Simulation summary

When tetragonal Ca2AlTaO6 (calcium aluminum tantalum oxide) [I4/m] (8 GPa) is calculated with DFT-LDA, the lattice constant a is 5.227 Å, the lattice constant c is 7.601 Å, the density is 6.143 g/cm³, the mean distance to the nearest neighbour is 1.964 Å, the shortest distance from O to its first shell of neighbours is 1.851 Å and the longest distance from O to its first shell of neighbours is 1.949 Å.
We ran DFT-LDA on tetragonal TiNbCu3 intermetallic [I4mm] (+1.5% (001) biaxial strain) and found that its net moment is 0.00 μB per atom.
When trigonal TiSeS [P-3m1] (ε_[11-20] = -0.8%, uniaxial) is calculated with PBE+D3(BJ), the lattice constant a is 3.409 Å, the lattice constant c is 11.41 Å, the density is 4.619 g/cm³, the mean distance to the nearest neighbour is 2.471 Å, the shortest distance from Se to its first shell of neighbours is 2.525 Å and the longest distance from Se to its first shell of neighbours is 2.530 Å.
We ran PET-OMat-S (machine-learned potential) on Au2AgSb [P-6m2] and found that its lowest optical phonon at the zone centre (negative if imaginary) is 69.30 cm⁻¹.
We ran DFT (PBE) on orthorhombic NbMoV2O8 (niobium molybdenum vanadium oxide) [Pmmm] and found that its net moment is 0.33 μB per atom.
When GeSi4C5 [I-4m2] (+0.8% biaxial strain in the (001) plane) is calculated with DFT (PBE), the strain normal to the (001) plane is -0.544 %.
We ran PBE0 on cubic In4SbAs3 [P-43m] and found that its calculated band gap is 0.80 eV.
We ran DFT (PBE) on monoclinic BeCd2HgSe4 (beryllium cadmium mercury selenide) [Pm] and found that its lowest optical phonon at the zone centre (negative if imaginary) is 26.40 cm⁻¹.
When Ba2TiPbO6 [Amm2] is calculated with MACE-MPA-0 (machine-learned potential), the volume is 15.3 Å³ per atom.
When B2NP [P-6m2] is calculated with GFN1-xTB (tight binding), the volume is 13.0 Å³ per atom.
We ran MACE-MPA-0 (machine-learned potential) on trigonal InGa5N5Sb [P3m1] and found that its volume is 15.2 Å³ per atom.
When monoclinic CuSnO2 (copper tin oxide) [Pm] is calculated with LDA+U, the density of states within about 0.4 eV of the Fermi level is 0.336 states/eV per atom.
We ran DFT (PBEsol) on a freestanding sheet of tin monoxide and found that its calculated band gap is 2.98 eV.
When monoclinic Ga3AlB2N6 [Cm] is calculated with PET-OMAD-S (machine-learned potential), the energy of formation is -0.72 eV per atom.
When trigonal mercury selenide [P3221] is calculated with DFT-LDA (remark: doubtful: it relaxed to a cell whose proportions differ from the given one's by over 8%), the volume is 22.8 Å³ per atom. In the lab, HgSe (F-43m) shows a volume of 27.98 Å³/atom (diffraction).
We ran MACE-MPA-0 (machine-learned potential) on orthorhombic BaCo2CN [Fmmm] and found that its volume is 17.1 Å³ per atom.